Formula	Space group	Case	Functional	Remark	Result	measured
monoclinic Ru2PtNiSi4 (ruthenium platinum nickel silicide)	Pm, no. 6	-	PBE	-	mean distance between the Si site and its first-shell neighbors 2.495 Å	-
cubic Cu3NbS4 (copper niobium sulfide)	P-43m, no. 215	in the unit cell of Cu3VS4	PBEsol	-	average nearest-neighbor distance 2.304 Å; average nearest-neighbor distance at the 4-coordinate Nb site 2.307 Å	-
HfPtS2Te2	-	two-dimensional structure, uniaxial strain of +3% in the sheet plane, transverse to the shortest primitive vector, no Poisson relaxation	r2SCAN	doubtful: the gap is so narrow that the bands may be crossed or inverted	theoretical direct gap Eg,dir 0.579 eV	-
monoclinic MgZn6O7 (magnesium zinc oxide)	C2/m, no. 12	-	LDA	-	electron band mass 0.23 m_0	-
8H-ZnS	-	+0.8% biaxial strain parallel to (0001)	r2SCAN	-	electron band mass 0.20 m_0	unstrained ZnS (phase not stated): electron mass = 0.28 m_e (300 K)
MnP-type NiGe	-	+3% biaxial strain parallel to (001)	vdW-DF-C09	-	density of states within about 0.2 eV of the Fermi energy 0.297 states/eV per atom; strain energy per atom 16.25 meV/atom; mean in-plane normal stress in the tension-positive convention 5.877 GPa	-
trigonal TaTi3S8 (tantalum titanium sulfide)	P-3m1, no. 164	-	PBE+D3(BJ)	-	density of states within about 0.4 eV of the Fermi energy 0.286 states/eV per atom	-
cubic PtCdPb intermetallic	P-43m, no. 215	-	RPBE	-	volume 25.4 Å^3/atom	-
hcp K	P63/mmc	-	SevenNet-l3i5 (machine-learned potential)	-	volume 75.0 Å^3/atom	K (Im-3m): volume = 75.62 Å³/atom (diffraction)
alpha-LiAlO2	-	+1.2% biaxial strain parallel to (0001)	HSE06@PBE	-	theoretical direct gap Eg,dir 8.103 eV	-
cubic HScO2	Pa-3, no. 205	-	PET-OMat-S (machine-learned potential)	-	volume 9.0 Å^3/atom	-
NaTi2CAs	P4mm	-3.6% uniaxial strain along [100], other dimensions held	PBEsol	-	average nearest-neighbor distance 2.225 Å; shortest bond length from C to its first coordination sphere 2.032 Å; longest C bond length in the first coordination shell 2.074 Å	-
Ga2AlSbAs2	I-4m2	-	PET-OMAD-S (machine-learned potential)	without LO-TO splitting	ω_max(Γ) 350 cm^-1	-
AlGaAs2	Ima2	-	PBE	-	energy relative to the P-4m2 ordering -0.440 meV/atom	-
chalcopyrite CuAlSe2	I-42d, no. 122	-	HSE06	-	theoretical VBM–CBM gap 1.77 eV	band gap = 2.72 eV (298 K, direct)
tetragonal TeMoO6	P4/mbm, no. 127	-	r2SCAN	doubtful	directionally averaged hole effective mass (harmonic mean) 1.668 m_0	-
orthorhombic Si7C4Ge3	Imm2, no. 44	+3% biaxial strain parallel to (001)	PBEsol	-	volume 14.6 Å^3/atom	-
trigonal BaSrMg4Bi4 intermetallic	P-3m1, no. 164	+2.4% [1-100] uniaxial strain	MACE-MPA-0+D3(BJ) (machine-learned potential)	-	strain energy per atom 2.996 meV/atom; axial stress under uniaxial loading (tensile positive) 1.246 GPa	-
trigonal MgCdTe2 (magnesium cadmium telluride)	P3m1, no. 156	-	PBEsol	-	theoretical direct gap Eg,dir 1.285 eV	-
hexagonal La2In intermetallic	P63/mmc, no. 194	+3% biaxial strain parallel to (0001)	r2SCAN	-	density of states within about 0.2 eV of the Fermi energy 1.416 states/eV per atom; strain energy per atom 16.29 meV/atom; mean in-plane normal stress in the tension-positive convention 2.532 GPa	-
rhombohedral TaNbC2 (tantalum niobium carbide)	R-3m, no. 166	+1% [11-20] uniaxial strain	PBEsol	-	density of states within about 0.2 eV of the Fermi energy 0.340 states/eV per atom; avg. Fermi velocity vF 7.571 10⁵ m/s; strain energy per atom 1.686 meV/atom; axial stress under uniaxial loading (tensile positive) 5.030 GPa	-
WRu3O8	Cmmm	-	PBE	-	lattice constant a 6.658 Å; b 6.763 Å; unit-cell edge length c 5.820 Å; density ρ 7.794 g/cm^3; average nearest-neighbor distance 1.948 Å	-
monoclinic PtCu2 intermetallic	C2/m, no. 12	+1% biaxial strain parallel to (001)	PET-MAD-S 1.6 (machine-learned potential)	-	volume 13.1 Å^3/atom	-
HfS2 (hafnium sulfide)	-	two-dimensional structure	PBE	-	CBM depth below vacuum 5.09 eV	-
monoclinic In2GaAl3P6 (indium gallium aluminum phosphide)	Cm, no. 8	-	LDA	-	formation enthalpy -0.42 eV/atom	-
MnAg	R-3m	-	PBEsol	not the ground state	volume 15.5 Å^3/atom	-
β-Ti	-	-	SevenNet-0 (machine-learned potential)	doubtful: the cell is unstable against strain in DFT	polycrystalline shear modulus in the Voigt-Reuss-Hill approximation 7.10 GPa; isotropic Young's modulus in the Voigt–Reuss–Hill (VRH) scheme 20.77 GPa; C11 96.99 GPa; C12 91.70 GPa; C44 13.40 GPa	shear modulus = 15.3 GPa (β (bcc), 1273 K, average computed from measured single-crystal constants); Ti (P63/mmc): Young's modulus = 107 GPa (>99% pure)
trigonal MgCdZnO3 (magnesium cadmium zinc oxide)	P-3m1, no. 164	+2% biaxial strain parallel to (11-20)	SevenNet-l3i5 (machine-learned potential)	-	strain energy per atom 6.593 meV/atom; mean in-plane normal stress in the tension-positive convention 4.654 GPa	-
orthorhombic InGaPAs	Pmn21, no. 31	-2% biaxial strain parallel to (001)	PBE	-	longest As bond length in the first coordination shell 2.654 Å; ε⊥ (normal to the (001) plane) 1.876 %	-
CuAlO2	P4/mmm	-	LDA	doubtful: it includes the strain energy of another functional's geometry	formation enthalpy -1.53 eV/atom	-
Sc3AlN4	R-3m	-	PET-MAD-S 1.6+D3(BJ) (machine-learned potential)	-	volume 10.4 Å^3/atom	-
trigonal Cu2GaAl2 intermetallic	P3m1, no. 156	under 8 GPa pressure	LAK	-	density of states within about 0.2 eV of the Fermi energy 0.203 states/eV per atom	-